{"compound": "TiZrPtSe₆", "space_group": "P312", "method": "DFT-LDA", "volume [A^3/atom]": 21.8}
{"compound": "LaCuGe", "space_group": "P6̄m2", "method": "r²SCAN", "volume [A^3/atom]": 22.1}
{"compound": "Mg₂SnSiAs₄", "space_group": "I4̄", "method": "DFT-LDA", "volume [A^3/atom]": 24.9}
{"compound": "SrMg₂P₂", "space_group": "P3̄m1", "method": "PET-OMat-S+D3(BJ) (machine-learned potential)", "volume [A^3/atom]": 22.5}
{"compound": "B4P3Sb", "space_group": "P3m1", "system": "+0.5% uniaxial strain along [1-100]", "method": "r²SCAN", "volume [A^3/atom]": 13.3}
{"compound": "L12 CrPt₃", "space_group": "Pm3̄m", "system": "+1.5% biaxial strain in the (001) plane", "method": "GGA-PBEsol", "volume [A^3/atom]": 14.6, "expt.": "unstrained CrPt3 (Pm-3m): volume 14.52 Å³/atom (diffraction)"}
{"compound": "ordered Mg₀.₁₂₅Zn₀.₈₇₅O", "space_group": "P3m1", "system": "+1.5% biaxial strain in the (0001) plane", "method": "rigid-ion Morse (force field)", "volume [A^3/atom]": 11.8}
{"compound": "In₃Se₂S₂", "space_group": "C2/m", "method": "DFT-LDA", "volume [A^3/atom]": 22.8}
{"compound": "PbSi₅C₄Ge₂", "space_group": "P3m1", "method": "GGA-PBEsol", "volume [A^3/atom]": 14.5}
{"compound": "ScIr₃C", "space_group": "Pm3̄m", "method": "DFT-LDA", "volume [A^3/atom]": 13.4}
{"compound": "Zr₂SnS₅Se", "space_group": "P3m1", "system": "at 1 GPa", "method": "HSE06+D3(BJ)", "volume [A^3/atom]": 21.3}
{"compound": "Hf₂N₂S", "space_group": "P3̄m1", "system": "+1.5% uniaxial strain along [0001]", "method": "GGA-PBEsol", "volume [A^3/atom]": 14.1}
{"compound": "YCuBC", "space_group": "P4/nmm", "method": "HSE", "volume [A^3/atom]": 12.7}
{"compound": "YMn₂Cu", "space_group": "R3m", "method": "BEEF-vdW", "volume [A^3/atom]": 16.8}
{"compound": "Ca₂Li₂SeTeF₂", "space_group": "P4mm", "method": "HISS", "volume [A^3/atom]": 18.5}
{"compound": "chalcopyrite ZnSiP2", "space_group": "I-42d", "system": "+0.5% biaxial strain in the (001) plane", "method": "GGA-PBEsol", "volume [A^3/atom]": 18.8}
{"compound": "V3Zn", "space_group": "P4/mmm", "method": "AM05", "volume [A^3/atom]": 13.1}
{"compound": "ordered Cd₀.₂₅Zn₀.₇₅S", "space_group": "R3m", "system": "at 3 GPa", "method": "r²SCAN", "volume [A^3/atom]": 20.2}
{"compound": "half-Heusler TiIrAs", "space_group": "F4̄3m", "system": "at 2 GPa", "method": "vdW-DF-cx", "volume [A^3/atom]": 16.9}
{"compound": "Zr₃SSe₅", "space_group": "P3m1", "system": "at 2 GPa", "method": "GFN1-xTB (tight binding)", "remark": "doubtful: it relaxed to a cell whose proportions differ from the given one's by over 8%", "volume [A^3/atom]": 22.9}
{"compound": "ZrTi2AlB", "space_group": "P4/mmm", "method": "PET-MAD-S 1.6 (machine-learned potential)", "volume [A^3/atom]": 16.8}
{"compound": "Zr₅CN₄", "space_group": "P6̄m2", "method": "GGA-PBEsol", "volume [A^3/atom]": 12.3}
{"compound": "Mg5STe4", "space_group": "Imm2", "method": "SCAN+rVV10", "volume [A^3/atom]": 30.8}
{"compound": "KGaSnS₄", "space_group": "I4̄", "system": "-0.75% biaxial strain in the (001) plane", "method": "rev-vdW-DF2", "volume [A^3/atom]": 27.9}
{"compound": "BeHgZn₂S₄", "space_group": "I4̄2m", "method": "B3LYP+SOC", "volume [A^3/atom]": 20.3}
{"compound": "Cs₂MgH₄", "space_group": "I4/mmm", "system": "-2.4% biaxial strain in the (100) plane", "method": "GGA-PBEsol", "volume [A^3/atom]": 18.0, "expt.": "unstrained Cs2MgH4 (Pnma): volume 23.59 Å³/atom (diffraction)"}
{"compound": "Cu₃Sc₃SiSe₈", "space_group": "P4̄", "system": "-3.6% biaxial strain in the (001) plane", "method": "r2SCAN+SOC", "volume [A^3/atom]": 24.1}
{"compound": "MgZn₃S₂Te₂", "space_group": "Amm2", "method": "PET-OMAD-S (machine-learned potential)", "volume [A^3/atom]": 24.3}
{"compound": "K₂Al₂Po₃Te", "space_group": "Fmm2", "method": "MS1", "volume [A^3/atom]": 35.3}
{"compound": "IrGe2", "space_group": "Pnnm", "method": "GGA-PBEsol", "volume [A^3/atom]": 16.9}
{"compound": "CoPt₅", "space_group": "P6̄2m", "method": "r²SCAN", "volume [A^3/atom]": 14.9}
{"compound": "B4NP2As", "space_group": "R3m", "method": "GGA-PBEsol", "volume [A^3/atom]": 10.7}